Calculated properties

Formula  Space group  System  Method  Result  experimental value
Mg2Cd2S3Se  Cmmm  neutral Se vacancy, 32-atom cell  HSE06  calculated width of the largest electronic gap close to E_F 1.605 eV; calculated occupied-unoccupied gap 1.605 eV  -
In₃GaP₂As₂  No. 42  neutral arsenic antisite on the phosphorus site, supercell of 32 atoms  BEEF-vdW  calculated width of the largest electronic gap close to E_F 0.246 eV; calculated occupied-unoccupied gap 0.246 eV  -
B1 ZnO  -  substitutional arsenic on the zinc site, 1 out of 16  HSE06  calculated width of the largest electronic gap close to E_F 1.777 eV; calculated occupied-unoccupied gap 0.000 eV  undoped ZnO (P63mc): band gap = 3.3 eV (298 K)
hexagonal YGaO3  P63cm  P substituting for O (site 3 of 4), 1 in 18  evGW0@r2SCAN  calculated width of the largest electronic gap close to E_F 2.190 eV; calculated occupied-unoccupied gap 2.190 eV  -
beta-Si₃N₄  -  substitutional platinum on the silicon site, 1 out of 18  GFN1-xTB (tight binding)  calculated width of the largest electronic gap close to E_F 3.977 eV; calculated occupied-unoccupied gap 0.382 eV  undoped Si3N4 (amorphous): band gap = 5.0 eV (approximate value)
Ga₆PAs₅  No. 146  neutral phosphorus antisite on the arsenic site (site 1 of 3), supercell of 24 atoms  evGW@r2SCAN  calculated width of the largest electronic gap close to E_F 1.750 eV; calculated occupied-unoccupied gap 1.750 eV  -
Pb₃Cd₅S₆Te₂  No. 8  substitutional selenium on the sulfur site (site 2 of 6), 1 out of 12  B3LYP  calculated width of the largest electronic gap close to E_F 1.974 eV; calculated occupied-unoccupied gap 1.974 eV  -
orthorhombic CaZrO₃  No. 62  substitutional gadolinium on the calcium site, 1 out of 8  HISS  calculated width of the largest electronic gap close to E_F 6.263 eV; calculated occupied-unoccupied gap 0.000 eV  -
MgTe  No. 160  substitutional calcium on the magnesium site (site 1 of 3), 1 out of 21  HSE06  calculated width of the largest electronic gap close to E_F 3.294 eV; calculated occupied-unoccupied gap 3.294 eV  undoped MgTe (F-43m): band gap = 3.6 eV
Mg₂CdZn₂Se₅  No. 44  substitutional antimony on the selenium site (next to 3 Mg and 1 Zn), Sb doping level: 2.86%  r²SCAN  calculated width of the largest electronic gap close to E_F 0.976 eV; calculated occupied-unoccupied gap 0.723 eV  -
Mg2Ga3AlO8  C2/m  neutral Mg vacancy, 28-atom cell  HSE06  calculated width of the largest electronic gap close to E_F 2.661 eV; calculated occupied-unoccupied gap 0.617 eV; M_tot per cell 2 Bohr magnetons; maximum spin magnetic moment on a single atom 0.426 Bohr magnetons  -
Ga₁₁GeSe₆S₆  No. 143  two solute atoms far from each other  TPSSh  calculated width of the largest electronic gap close to E_F 1.116 eV; calculated occupied-unoccupied gap 1.116 eV  -